Task: estimate the DFT-PBEsol result for BaSrTi2O6 (space group Pmm2).
Answer: mean electronic relative permittivity 6.214 and long-wavelength refractive index (mean over directions) 2.493
As measured, Ba0.5Sr0.5TiO3 (alloy, Pm-3m) has an electronic permittivity of 5.37 (298 K, square of refractive index, film deposited at 0% OMR, refractive index squared). As measured, Ba0.5Sr0.5TiO3 (alloy, cubic perovskite, Pm-3m) has a refractive index of 2.19 (at 850 nm, 298 K, average over 800-900 nm, polycrystalline PLD film on quartz, transmittance).

Task: estimate the DFT-PBE result for a neutral vacant Si site (Va(Si)) (next to 4 Ge) in GeSi₂ (space group I4̄m2) (30-atom cell, Si-rich).
Answer: formation energy 2.8 eV

Q: What does DFT (LDA) give for a sheet of Ti2Sn2S7Se (space group Cm) (1 layer) (remark: doubtful: it includes the strain energy of another functional's geometry)?
A: The formation energy is -0.9 eV per atom.

Task: estimate the hybrid DFT (HSE06) result for ordered In₀.₅Al₀.₅P₀.₅Sb₀.₅ (space group P3m1).
Answer: calculated smallest direct gap 0.855 eV

Task: estimate the DFT (r2SCAN) result for the (001) surface plane of B20 chromium monosilicide (9.1 Å film) (remark: doubtful).
Answer: work function 4.4 eV
Experiment gives CrSi (P213) a work function of 3.47 eV (298 K).

Task: estimate the rev-vdW-DF2 result for a sheet of BiBr3 (space group C2/m) (2 layers).
Answer: mean electron effective mass 0.47 electron masses

Task: estimate the rVV10 result for WMo2VSO7 (space group Cm) (remark: doubtful).
Answer: density of states within about 0.4 eV of the Fermi level 0.201 states/eV per atom

Task: estimate the DFT-PBEsol result for the (110) surface plane of AuInSn₂ (space group P4/mmm) (4.8 Å film) (remark: doubtful).
Answer: density of states within about 0.2 eV of the Fermi level 0.511 states/eV per atom

Q: What does DFT-PBEsol give for the (110) surface of ZnTe (space group F-43m) (4.3 Å film)?
A: The surface energy is 0.3 J/m².
When it is measured, the surface energy is 0.56 J/m² ((110) face, fracture energy, fracture experiments).

Task: estimate the DFT-PBEsol result for the (100) surface of SnSiO4 (space group P-421m) (6.7 Å film).
Answer: ionization potential 7.7 eV

Task: estimate the DFT-PBEsol result for LiAgP₂S₆ (space group C2).
Answer: lattice constant a 11.09 Å, lattice constant b 6.816 Å, lattice constant c 6.620 Å and β of the conventional cell 126.2 °

Q: What does DFT-PBE give for a neutral vacant In site (Va(In)) (11-fold site) in Ni₂In₃ (space group P3̄m1) (30-atom cell, Ni-rich) (remark: doubtful: it includes the strain energy of another functional's geometry)?
A: The formation energy is 1.0 eV.

Q: What does DFT-PBE give for the (101̄0) surface plane of wurtzite boron phosphide (11.0 Å film) (remark: doubtful: it includes the strain energy of another functional's geometry)?
A: The surface energy is 1.5 J/m².

Q: What does DFT-PBEsol give for ordered Mg₀.₂Cd₀.₂Zn₀.₆S (space group R3m)?
A: The lattice constant a is 3.885 Å, the lattice constant c is 48.08 Å, the density is 3.910 g/cm³, the mean distance to the nearest neighbour is 2.351 Å and the shortest distance between two atoms is 2.310 Å.

Task: estimate the DFT (r2SCAN) result for a neutral native O interstitial (Oᵢ) in yavapaiite-type BaSnP₂O₈ (36-atom cell, from the pure elements).
Answer: formation energy 2.0 eV

Task: estimate the HSE06@PBE result for a free-standing 2D crystal of ordered GaTe₀.₅Se₀.₅ (space group R3m) (1 layer).
Answer: calculated smallest direct gap 1.988 eV
When GaTe0.5Se0.5 (alloy, monoclinic, C2/m) is measured, the band gap is 1.8 eV (nanostructure, photoluminescence).

Q: What does rev-vdW-DF2 give for a free-standing 2D crystal of ordered SnS₀.₅Se₀.₅ (space group Pmc2₁) (1 layer)?
A: The mean distance to the nearest neighbour is 2.655 Å, the height between the outermost atoms is 2.889 Å, the lattice constant a is 4.153 Å and the lattice constant b is 4.344 Å.

Task: estimate the HSE03 result for a neutral Al-on-Sc antisite defect (Al(Sc)) in ScGaAlInO₆ (space group R3) (40-atom cell).
Answer: calculated widest gap near the Fermi level 4.541 eV and calculated gap between filled and empty levels 4.541 eV

Task: estimate the DFT-PBE result for a neutral vacant N site (Va(N)) (site 3 of 8) in GeSi₂N₄ (space group Pm) (28-atom cell) (remark: doubtful).
Answer: net spin moment of the cell 0.499 μB and largest spin moment on one atom 0.075 μB

Q: What does hybrid DFT (HSE06) give for the (112̄0) surface plane of ordered Ga₀.₈Al₀.₂P₀.₄As₀.₆ (space group R3m) (7.9 Å film)?
A: The calculated band gap is 1.7 eV.

Task: estimate the DFT-PBEsol result for the (111) surface plane of diamond cubic silicon (12.5 Å film, hydrogen-capped).
Answer: distance between the film's outermost nuclei other than H 10.15 Å and shortest distance between two atoms other than H 2.348 Å

Task: estimate the DFT (LDA) result for the (11-20) surface of hcp Rh (space group P63/mmc) (5.5 Å film).
Answer: calculated band gap 0.0 eV
In the lab, bulk Rh (Fm-3m) shows a band gap of 0 eV (a metal, no gap).

Q: What does DFT-PBE give for the (112̄0) surface plane of ordered Cd₀.₅Zn₀.₅Se₀.₅Te₀.₅ (space group R3m) (15.3 Å film)?
A: The ionization potential is 5.4 eV.

Q: What does hybrid DFT (HSE06) give for InSc₂N₃ (space group Amm2)?
A: The calculated widest gap near the Fermi level is 2.121 eV and the calculated gap between filled and empty levels is 2.121 eV.